First-principles data

formula, symmetry, system, functional, remark, result, measured
Ba2ZrTiO6, Fm-3m, "+3% uniaxial strain along [001], other dimensions held", PET-OMAD-S (machine-learned potential), -, "elastic strain energy 10.14 meV/atom; uniaxial stress (+ tensile, − compressive) 7.670 GPa", -
Mg2CaAs2, P-3m1, under biaxial strain of +1.6% in the (0001) plane, PBE+D4, doubtful: the cell isn't fully relaxed, cell volume per atom 23.9 A^3/atom, unstrained Mg2CaAs2 (P-3m1): volume 23.26 Å³/atom (diffraction)
willemite-II silicon nitride, -, under biaxial strain of -2.4% in the (111) plane, GFN1-xTB (tight binding), -, cell volume per atom 10.1 A^3/atom, "unstrained Si3N4 (P63/m): volume 10.40 Å³/atom (295 K, diffraction)"
KScNb2O6, P4/mmm, at 10 GPa, DFT-PBE, -, change in cell volume -4.889 %, -
Pb4As, I4/mmm, -, DFT-PBE, -, cell volume per atom 29.8 A^3/atom, -
Hf2Au, I4/mmm, -0.75% biaxial strain in the (001) plane, DFT-PBE, -, cell volume per atom 20.4 A^3/atom, unstrained Hf2Au (I4/mmm): volume 20.19 Å³/atom (diffraction)
TeO3, R-3c, -, DFT-PBEsol, -, "calculated direct gap Eg,dir 1.403 eV", -
SnHfSeS3, -, "2D sheet, uniaxial strain of -2% parallel to the shortest primitive vector", DFT-PBEsol, -, calculated Eg 0.00 eV, -